DFT results

compound, space group, system, method, remark, result, expt.
monoclinic ordered ZnIn0.5Al1.5O4, "Cm, #8", -, PW91, -, electron effective mass m* 0.29 m_e, -
alpha-Ta, -, 2 GPa, DFT-PBE, -, average DOS within approximately ±0.2 eV of the Fermi level 1.337 states/eV per atom; avg. Fermi velocity v_F 5.944 10⁵ m/s; isotropic shear modulus μ (Hill approximation) 70.57 GPa; Hill-averaged Young's modulus 189.9 GPa; elastic stiffness coefficient c11 282.4 GPa; elastic stiffness coefficient c12 165.8 GPa, "Ta (Im-3m): shear modulus = 68.9 GPa (293 K, isotropic aggregate); Ta (Im-3m) at ambient pressure: Young's modulus = 185 GPa (annealed), C11 = 266 GPa (single crystal, 298 K, ultrasonic pulse superposition), C12 = 157.4 GPa (single crystal, 298 K)"
Hf3Ti3C4, P3m1, at 4 GPa, DFT-r2SCAN, -, volume change -2.545 %, -
rhombohedral ordered MgGe0.5Si0.5O3, "R3, #146", R3 atomic arrangement with 12% mixed pairs, DFT-PBE, -, formation energy -2.31 eV atom⁻¹, -
NbMo2N3, P-3m1, -, DFT-r2SCAN, -, cell volume per atom 10.3 Å³/atom, -
VMoSTe3, P3m1, -, DFT-r2SCAN, -, largest on-site spin moment 1.188 μ_B, -
tetragonal BaLiAgGeSe4, "I-4, #82", uniaxially strained by +1% along [001], DFT-r2SCAN, -, strain energy E_s 0.248 meV/atom; axial stress under uniaxial loading (tensile positive) 0.290 GPa, -
rhombohedral SnPbSi6, "R3m, #160", -, DFT-PBE, -, lattice parameter a 8.219 Å; length of lattice vector c 9.954 Å; mass density 4.230 g/cm³; mean nearest-neighbour (NN) spacing 2.465 Å; minimum first-shell distance around Pb 2.624 Å; distance from lead to the furthest atom in its first coordination sphere 2.762 Å, -
GeBiSbTe4, -, two-dimensional structure, DFT-PBE, -, computed minimum vertical band gap 0.637 eV, -
A15 V3Ga, Pm-3n, -, SCAN, -, magnetic moment per atom 0.41 Bohr magnetons per atom, -
L21 Co2ZnGe, -, -, DFT-PBEsol, -, lattice parameter a 5.659 Å; mass density 9.377 g/cm³; mean nearest-neighbour (NN) spacing 2.451 Å, a = 5.74 Å (MnCu2Al type)
Sc4VN5, R-3m, -, MACE-MPA-0 (machine-learned potential), -, compression modulus 213 GPa, -
rhombohedral Pb7S4Se3, "R-3m, #166", R-3m atomic arrangement with 43% mixed pairs, DFT (LDA), -, formation energy -0.66 eV atom⁻¹, -
Sn2ZrTiO6, Pmm2, -, DFT-HSE06, -, computed minimum vertical band gap 2.683 eV, -
TiNbGa2, Pmmm, -2.25% biaxial strain in the (001) plane, DFT-PBEsol, -, cell volume per atom 15.1 Å³/atom, -
trigonal In2Al4N5P, "P3m1, #156", -, PET-MAD-S 1.6 (machine-learned potential), without LO-TO splitting, maximum zone-center phonon frequency (no LO-TO splitting) 814 1/cm, -